First-principles data

| compound | symmetry | system | expt. | theory | remark | result |
|---|---|---|---|---|---|---|
| CuCN | P6mm | - | - | PET-OMAD-S+D3(BJ) (machine-learned potential) | doubtful: it relaxed to a cell whose proportions differ from the given one's by over 8% | volume 13.4 Å³/atom |
| ordered AlP$_{0.25}$As$_{0.75}$ | No. 12 | - | - | AM05 | - | density of states within about 0.4 eV of the Fermi level 0.346 states/eV per atom |
| silver copper sulfide (AgCuS) | No. 194 | - | - | HSE03 | without LO-TO splitting | highest zone-center phonon 222 cm-1 |
| SiGeN$_2$O | No. 1 | - | - | HSE06 | - | longest distance from Si to its first shell of neighbours 1.747 Å |
| ScSbSeTe$_2$ | No. 12 | - | - | r²SCAN+D3(BJ) | - | formation energy -0.94 eV/atom |
| CoPd$_5$ | No. 189 | +2.25% biaxial strain in the (10-10) plane, other dimensions held | - | MS-B86bl | doubtful: the cells may be in different spin or electronic states, so their differences needn't come from the stated change | density of states within about 0.2 eV of the Fermi level 1.147 states/eV per atom; spin polarisation near the Fermi level -63.05 %; largest spin moment on one atom 2.372 μB |
| KLi$_2$SbSe$_4$ | No. 121 | - | - | mBEEF | - | formation energy -0.94 eV/atom |
| TiAgAl$_2$ | No. 99 | - | - | r²SCAN | - | elastic Debye temperature 354.0 K |
| Mg$_2$ZnO$_3$ | No. 71 | - | - | r²SCAN | - | volume 10.5 Å³/atom |
| Sn2ZrSe6 | R-3 | - | - | r²SCAN | - | computed band gap 0.32 eV |
| TiPd$_5$Sb | No. 123 | - | - | PBEsol | - | lowest optical phonon at the zone centre (negative if imaginary) 101.5 cm⁻¹; resistivity from phonons at 300 K (in the basal plane) 41.02 μΩ cm; resistivity from phonons at 300 K (along c) 70.67 μΩ cm; electron-phonon coupling constant λ 0.188; electrons' mean free path at 300 K 8.822 nm |
| rhombohedral Se | R-3 | at 6 GPa | - | vdW-DF3-opt2 | - | lowest optical phonon at the zone centre (negative if imaginary) 101.5 cm⁻¹ |
| PtAl | Pnma | - | - | PET-OMAD-S (machine-learned potential) | - | highest zone-centre vibration of the computed cell 313.1 cm⁻¹ |
| ordered SnS$_{1.5}$Te$_{0.5}$ | No. 6 | on the lattice of W2S3Te | - | optB88-vdW | - | computed band gap 0.00 eV |
| Nb2Ni4Al3Ge3 | I4/mmm | - | - | PBEsol | - | density of states within about 0.4 eV of the Fermi level 0.373 states/eV per atom |
| InGaAl3As5 | Imm2 | - | - | HSE06 | - | longitudinal speed of sound in a polycrystal 5.333 km/s; transverse speed of sound in a polycrystal 3.049 km/s; elastic Debye temperature 349.8 K |
| Sr2PtH4 | I4/mmm | +1% biaxial strain in the (001) plane | - | HSE06 | - | computed smallest direct gap 1.901 eV; energy relative to the unstrained cell 0.847 meV/atom; mean in-plane stress, positive in tension 0.902 GPa |
| ordered In$_{0.25}$Al$_{0.75}$P$_{0.5}$As$_{0.5}$ | No. 35 | - | - | GW (G₀W₀@HSE06) | - | computed band gap 2.09 eV |
| double perovskite strontium aluminum tantalate | No. 225 | at 10 GPa | - | PBEsol | - | Poisson's ratio (Hill average) 0.254; longitudinal speed of sound in a polycrystal 7.553 km/s; transverse speed of sound in a polycrystal 4.335 km/s; elastic Debye temperature 640.7 K |
| BaSr$_2$FeO$_5$ | No. 71 | - | - | r²SCAN+rVV10 | doubtful: it includes the strain energy of another functional's geometry | formation energy -2.63 eV/atom |
| Sr$_2$BiSbO$_6$ | No. 148 | - | - | SCAN+rVV10 | - | formation energy -2.29 eV/atom |
| LaYTa2O8 | P2 | -2.4% biaxial strain in the (001) plane | - | SevenNet-0+D3(BJ) (machine-learned potential) | - | volume 12.8 Å³/atom |
| Zr$_2$AgCu | No. 99 | - | - | LAK | - | density of states within about 0.2 eV of the Fermi level 0.572 states/eV per atom; mean Fermi velocity 4.602 10⁵ m/s |
| Sc$_2$GaN$_3$ | No. 139 | - | - | mBJ | - | computed smallest direct gap 1.517 eV |
| ordered Sn$_{0.1}$Ge$_{0.3}$Si$_{0.6}$ | No. 119 | -1% uniaxial strain along [110] | - | HSE06 | - | computed smallest direct gap 0.835 eV; energy relative to the unstrained cell 0.785 meV/atom; uniaxial stress, positive in tension -1.127 GPa |
| zinc-blende ZnS | F-43m | +2% uniaxial strain along [110] | unstrained ZnS (sphalerite, F-43m): band gap 3.6 eV (at Γ) | GLLB-SC | - | computed smallest direct gap 3.534 eV |
| Al$_6$PSb$_5$ | No. 156 | - | - | r²SCAN+SOC | - | computed band gap 0.33 eV |
| vacancy-ordered double perovskite cesium platinum iodide | - | - | highest zone-centre phonon 180 cm⁻¹ (powder, far-infrared ATR-FTIR) | r²SCAN | without LO-TO splitting | highest zone-center phonon 174 cm-1 |
| ordered In$_{0.25}$Al$_{0.75}$P$_{0.25}$Sb$_{0.75}$ | No. 160 | - | - | HSE06 | - | computed band gap 1.19 eV |
| ordered Sr$_{1.5}$Ca$_{0.5}$MgSe$_3$ | No. 5 | - | - | PBEsol | - | mean electronic relative permittivity 6.000; long-wavelength refractive index (mean over directions) 2.449 |
| KMg4Sb3 | R-3m | +2% biaxial strain in the (0001) plane | - | evGW0@r²SCAN | - | computed band gap 1.43 eV |
| Ga$_3$N$_2$As | No. 156 | - | - | HSEsol | - | density of states within about 0.4 eV of the Fermi level 0.061 states/eV per atom |